Simulation summary

PBE+D3(BJ) predicts that a (1 0 0)-oriented orthorhombic ordered In0.2Ga0.8As surface (space group Imm2) (slab thickness = 8.3 Å) has a CBM depth below vacuum of 3.91 eV. r2SCAN predicts that a (11-20)-oriented rhombohedral Zn3CdMgS5 surface (space group R3m) (slab thickness = 3.8 Å) has a CBM depth below vacuum of 3.22 eV. optB88-vdW gives a 2D slab of Sn3HfTe4S4 a vacuum work function of 5.46 eV. PBE+D3 predicts that a neutral Bi vacancy (site 2 of 2) in a sheet of Bi2InSbTe6 (20-atom cell) (remark: doubtful: the moment doesn't fit the electron count, so bands are partly filled on this k-mesh) has a cell spin magnetic moment of 0.851 μ_B and a largest atomic spin magnetic moment of 0.196 μ_B. HSE06+D3(BJ) gives the point defect P_i (q = 0) in α-CdP2 (24-atom simulation cell) a calculated electronic gap between occupied and empty levels of 0.000 eV. LDA gives quartz (SiO2) (space group P3_121) (remark: doubtful: it includes the strain energy of another functional's geometry) a formation energy from the elements of -3.04 eV/atom. As measured, SiO2 (P3121) has a formation enthalpy of -910.9 kJ/mol (298 K, Kubaschewski thermochemical tables). WC gives the point defect S_Se (3-fold site) in Chevrel-phase InMo6Se8 (sublattice concentration 1/16) (remark: doubtful: it includes the strain energy of another functional's geometry) a substitution energy E_sub of -0.72 eV. optB88-vdW gives monoclinic BiSbTe3 (space group P2/m) (remark: doubtful: the gap is so narrow that the bands may be crossed or inverted) a calculated energy gap of 0.14 eV. PBE+D3 gives a (1 1 0)-oriented zinc-blende CdO surface (slab thickness = 7.3 Å) a CBM depth below vacuum of 4.84 eV. PBEsol gives monoclinic Zr2GeSiO8 (space group Pm) a mass per unit volume of 5.337 g cm⁻³, a mean nearest-neighbor separation of 1.902 Å, an a-axis length of 4.540 Å, a b lattice parameter of 3.046 Å, a length of lattice vector c of 9.252 Å and a conventional unit cell angle β of 90.50 °. PBE gives a (1 1 0)-oriented cubic PdYGe surface (space group F-43m) (slab thickness = 4.5 Å) a density of states within about 0.2 eV of the Fermi energy of 0.912 states/eV per atom. r²SCAN+D3(BJ) predicts that monoclinic Sn4ZrHfS8Se4 (space group Cm) (remark: doubtful) has an electron effective mass of 0.54 m₀. MACE-MPA-0 (machine-learned potential) predicts that a neutral Al vacancy in Al2Ni (space group P-3m1) (27-atom cell, Ni-rich) has a formation enthalpy of 0.90 eV. PBE predicts that a (0 1 0)-oriented orthorhombic Mo2C surface (slab thickness = 12.0 Å) has a density of states within about 0.2 eV of the Fermi energy of 0.617 states/eV per atom. PBEsol predicts that a (0 0 1)-oriented rock-salt SnSe surface (space group Fm-3m) (slab thickness = 12.0 Å) has a CBM depth below vacuum of 3.78 eV. Measurements on SnSe (orthorhombic (GeS-type, Pnma)) find an electron affinity of 4.03 eV ((100) face, photoemission plus optical absorption). PET-OMat-S+D3(BJ) (machine-learned potential) gives monoclinic AlInSeTe (space group Pm) a K0 of 27 GPa.